{"compound": "orthorhombic AgYSi", "space_group": "Pnma", "method": "DFT (PBEsol)", "D_calc [g/cm^3]": 6.43, "density of states at the Fermi energy [per eV per atom]": 0.18}
{"compound": "NaAlS2", "space_group": "R-3m", "method": "r2SCAN meta-GGA", "D_calc [g/cm^3]": 2.66, "decomposition energy ΔEd (compound minus competing phases) [meV per atom]": 41, "atomization energy per atom [eV per atom]": 4.02}
{"compound": "monoclinic SbPO4 (antimony orthophosphate)", "space_group": "C2/c", "method": "r2SCAN meta-GGA", "cell volume per atom [Å³/atom]": 12.0}
{"compound": "CsSb4O6Cl", "space_group": "P6/mmm", "method": "optB86b-vdW", "formation energy from the elements [eV per atom]": -1.46}
{"compound": "tetragonal HgAg2O2", "space_group": "P4_32_12", "method": "HSE06 hybrid DFT", "calculated lowest direct bandgap [eV]": 1.39}
{"compound": "monoclinic ErNaCl4", "space_group": "P2/c", "method": "r²SCAN+rVV10", "cell volume per atom [Å³/atom]": 26.1}
{"compound": "RbLaPt4", "space_group": "R-3m", "method": "r2SCAN meta-GGA", "formation energy from the elements [eV per atom]": -0.74}
{"compound": "Co2BeSi", "space_group": "Fm-3m", "method": "r2SCAN meta-GGA", "largest local moment [Bohr magnetons]": 0.39, "magnetization [T]": 0.00, "magnitude of the spin polarization at the Fermi level [%]": 0.0, "min(E_non-FM) − EFM [meV per magnetic atom]": -10}
{"compound": "Sb2O3(OH)", "space_group": "P1", "method": "r2SCAN meta-GGA", "formation energy from the elements [eV per atom]": -1.30}
{"compound": "orthorhombic Au3I2Cl", "space_group": "Cmme", "method": "r²SCAN+rVV10", "D_calc [g/cm^3]": 8.24, "decomposition energy ΔEd (compound minus competing phases) [meV per atom]": 11, "atomization energy per atom [eV per atom]": 2.73}
{"compound": "YAgGe", "space_group": "P-62m", "system": "(11-21) surface", "method": "DFT (PBE)", "surface energy [J m-2]": 1.09}
{"compound": "BaSrMg4Sb4", "space_group": "P-3m1", "system": "face: (0 1 2), atoms: as cut", "method": "a search for surface states (r²SCAN)", "calculated surface band gap [eV]": 1.22}
{"compound": "ZrNi2Si2", "space_group": "I4/mmm", "system": "(103) surface", "method": "RPBE", "CO adsorption energy (RPBE) [eV]": -1.26}
{"compound": "tetragonal AuCa", "space_group": "I4_1/amd", "method": "DFT (PBE)", "D_calc [g/cm^3]": 7.54, "decomposition energy ΔEd (compound minus competing phases) [meV per atom]": 22, "atomization energy per atom [eV per atom]": 3.27, "density of states at the Fermi energy [per eV per atom]": 0.54}
{"compound": "tetragonal La3Si6N11", "space_group": "P4bm", "system": "neutral point defect V(N), N-rich", "method": "r2SCAN meta-GGA", "defect formation enthalpy ΔHf [eV]": 4.66}
{"compound": "(0001)-oriented rhombohedral Au7K4Ge2 surface", "space_group": "R-3m", "method": "DFT (PBE)", "vacuum work function [eV]": 2.73}
{"compound": "Al2O3: α-Al2O3 with 1 Mg and 2 H added, and 1 Al removed, in charge state +1, structure f0f19e", "method": "Our DFT code (PBEsol)", "total energy change from the initial state [eV]": -0.54}
{"compound": "gamma-GaSe", "space_group": "R3m", "lab value": "GaSe (P63/mmc): volume 24.13 Å³/atom (diffraction)", "method": "HSE06+D3", "cell volume per atom [Å³/atom]": 23.7}
{"compound": "hexagonal UAl2 (uranium dialuminide)", "space_group": "P6_3/mmc", "method": "r2SCAN meta-GGA", "cell volume per atom [Å³/atom]": 19.5}
{"compound": "Ca5Pt2As", "space_group": "Cmcm", "method": "r2SCAN meta-GGA", "formation energy from the elements [eV per atom]": -0.96}
{"compound": "hexagonal MoInN2", "space_group": "P-6m2", "method": "r2SCAN meta-GGA", "cell volume per atom [Å³/atom]": 12.9}
{"compound": "Cd-doped InP (3×10¹⁶ cm⁻³) under −0.25% strain", "method": "VASP (r²SCAN)", "EB [meV]": 47.0, "RMS radius [nm]": 2.32, "freezeout temperature [K]": 130}
{"compound": "tetragonal Mo2W6VAs", "space_group": "P4/nmm", "method": "r2SCAN meta-GGA", "D_calc [g/cm^3]": 15.04, "decomposition energy ΔEd (compound minus competing phases) [meV per atom]": 50, "atomization energy per atom [eV per atom]": 6.75, "density of states at the Fermi energy [per eV per atom]": 0.40}
{"compound": "tetragonal Al2BaSi2", "space_group": "I4/mmm", "method": "r2SCAN meta-GGA", "formation energy from the elements [eV per atom]": -0.36}
{"compound": "MoS2 incorporating 30% WS2 and 10^20.7 tantalum atoms per cm³, grown at 800 °C with anion share 0.75 under a hydrogen pressure of 10^−4 bar and subsequently heat-treated at 675 °C", "method": "Our DFT code (r²SCAN)", "remark": "hydrogen from H2 or its compound with the anion, whichever gives it the lower chemical potential; an upper limit", "common logarithm of the compensating charge per cubic centimetre": 12}
{"compound": "tetragonal Mo4LiB4", "space_group": "P-4m2", "method": "r²SCAN+rVV10", "D_calc [g/cm^3]": 7.38, "decomposition energy ΔEd (compound minus competing phases) [meV per atom]": 75, "atomization energy per atom [eV per atom]": 6.05, "density of states at the Fermi energy [per eV per atom]": 0.33}
{"compound": "PaBO4", "space_group": "I41/amd", "method": "r2SCAN meta-GGA", "cell volume per atom [Å³/atom]": 10.9}
{"compound": "hexagonal InRhY", "space_group": "P-62m", "method": "r2SCAN meta-GGA", "total magnetic moment per atom [μB/atom]": 0.00}
{"compound": "orthorhombic CaTlI3", "space_group": "Pnma", "method": "r²SCAN+rVV10", "remark": "without LO-TO splitting", "ω_max(Γ) [cm^-1]": 220}
{"compound": "silicon–germanium containing 5% germanium and 10^19.02 gallium atoms/cm³, grown at 700 °C in a hydrogen ambient of 10^0 bar", "method": "VASP (PBEsol with hybrid band edges)", "decimal logarithm of the hole number density per cubic centimetre": 19.02, "thermal ionisation energy of the acceptor [eV]": 0.0413, "common logarithm of the compensating charge per cubic centimetre": 13.37, "dopant supersaturation [eV]": 0.00487}
{"compound": "rhombohedral Re2Nb2Al2O15", "space_group": "R-3m", "method": "r2SCAN meta-GGA", "calculated band gap [eV]": 3.03}
{"compound": "atom of cadmium dislodged from its site in an AlP lattice held at +0.7% strain", "method": "VASP (LDA)", "threshold displacement energy [eV]": 8.92, "min. incident e⁻ energy for displacement [keV]": 342, "formation energy of the Frenkel defect [eV]": 4.79, "return barrier [eV]": 0.351}